Computed values

Task: estimate the phonons alone in r2SCAN, at 300 K result for ZrIn$_{2}$ (I4$_{1}$/amd, no. 141).
Answer: r2SCAN electron mean free path at 300 K 10.7 nm

Task: estimate the rev-vdW-DF2 result for Sr$_{2}$PtBr$_{2}$ (R-3m, no. 166).
Answer: formation energy per atom -1.52 eV atom⁻¹

Q: What does anisotropic Eliashberg theory in PBEsol give for ThAgTl (P63mc)?
A: The T$_{c}$ (aniso. Eliashberg) is 0.0 K.

Task: estimate the r²SCAN result for calcium tin nitride (CaSnN₂) (P6₃/mmc).
Answer: computed band gap 1.98 eV
Measurements on CaSnN2 (R-3m) find a band gap of 2.3 eV (UV-vis diffuse reflectance).

Task: estimate the r2SCAN, of the electrons alone, at long wavelengths result for TiPN$_{3}$ (Cc, no. 9).
Answer: refractive index n 2.334 and birefringence magnitude 0.186

Task: estimate the r²SCAN result for LaY$_{2}$Si$_{2}$ (I4/mmm, no. 139).
Answer: formation energy per atom -0.13 eV atom⁻¹

Task: estimate the r2SCAN+rVV10 result for NaCuCO$_{3}$ (P2$_{1}$/m, no. 11).
Answer: V/N 11.1 Å3/atom

Task: estimate the GGA-PBE result for Ba$_{2}$Ga$_{2}$H$_{9}$F (R3, no. 146).
Answer: mass density 3.82 g/cm3, ΔE vs. competing phases 63 meV atom⁻¹ and E$_{coh}$ per atom 2.76 eV atom⁻¹

Q: What does r2SCAN with the coupling to phonons give for Pd$_{2}$CuH$_{2}$ (I4/mmm, no. 139)?
A: The electronic specific heat coefficient γ calculated with r2SCAN is 3.27 mJ/(mol K²).

Task: estimate the r²SCAN result for magnesium cyanamide (MgCN$_{2}$) (R-3m, no. 166).
Answer: hole effective mass in the heaviest direction 1.68 m0, vertical energy spacing from the valence band edge to the next band below 0.00 eV, minimum vertical separation between the two lowest conduction bands near the CBM 3.02 eV and closest approach in energy of the top valence band to the next lower band around the VBM 0.00 eV

Q: What does r²SCAN give for NaTbSiO4 (Pnma)?
A: The ε(0) is 7.8.

Q: What does r²SCAN give for CdIn$_{2}$P$_{3}$H$_{3}$Se (Cmc2$_{1}$, no. 36)?
A: The net spin moment is 0.00 Bohr magnetons per atom.